Crystal, Symmetry, System, Functional, Result, experiment
BiSbSeTe2, -, free-standing 2D crystal, RPBE+D3, hole mass (harmonic mean over directions) 0.313 m_e, -
BeSe, "P42/mnm, no. 136", -, PBE, lowest optical phonon at the zone centre (negative if imaginary) 44.01 cm⁻¹; mean electronic relative permittivity 5.755; long-wavelength refractive index (mean over directions) 2.399; birefringence (extraordinary less ordinary index) -0.030, BeSe (F-43m): electronic permittivity 6.1
LiTaF3, "P63/mmc, no. 194", uniaxial strain ε = -2.4% along [1-100], PBE, "density of states within about 0.2 eV of the Fermi level 0.910 states/eV per atom; energy relative to the unstrained cell 0.152 meV/atom; uniaxial stress, positive in tension -0.126 GPa", -
Re2MoO9, "P4/mmm, no. 123", -, MACE-MPA-0 (machine-learned potential), elastic constant C44 59.33 GPa; Poisson's ratio (Hill average) 0.272; longitudinal speed of sound in a polycrystal 7.620 km/s; transverse speed of sound in a polycrystal 4.263 km/s; elastic Debye temperature 588.4 K, -